Simulation summary

Calculations on zircon-type LuVO4 in I41/amd with GGA-PBEsol yield a volume of 12.7 Å³ per atom. Experimentally, it has a volume of 12.80 Å³/atom (298 K, diffraction).
Calculations on WPt in Pmma with EAM (force field) yield a volume of 16.8 Å³ per atom.